At the r2SCAN+rVV10 level, ThGeSi (space group I-4m2) (no spin) shows a volume of 21.4 Å³ per atom.
According to HSE06+D3, copper monoiodide-IV has a computed least direct gap of 2.98 eV, a density of 6.29 g/cm³ and an energy above competing phases of -51 meV/atom. When CuI (F-43m) is measured, the band gap is 2.95 eV (298 K). When CuI (cubic, F-43m) is measured, the density is 5.67 g/cm³ (298 K).
According to r2SCAN+rVV10, a (0 1 0)-oriented surface of orthorhombic Lu4In2Se7 (space group Amm2, no. 38) has an ionization energy of 4.57 eV.
According to DFT (r2SCAN), the (10-11) surface of RaNi12B6 (space group R-3m) (no spin) has a surface energy of 1.84 J/m².
According to DFT (r2SCAN), hexagonal Pd6Ge2P (space group P-62m, no. 189) has a volume of 14.7 Å³ per atom.
According to DFT (PBE), cubic nickel sulphide (NiS) (space group F-43m, no. 216) has a volume of 16.1 Å³ per atom. In experiments on NiS (R3m), the volume is 13.96 Å³/atom (diffraction).
At the DFT (r2SCAN) level, tetragonal Mn2Ni3Sb2 (space group P-4m2, no. 115) shows a magnetic moment of 1.21 μB per atom.
According to VASP (PBE), F on diamond (111) at −1.75% strain has a grafting energy of 1.38 eV per site.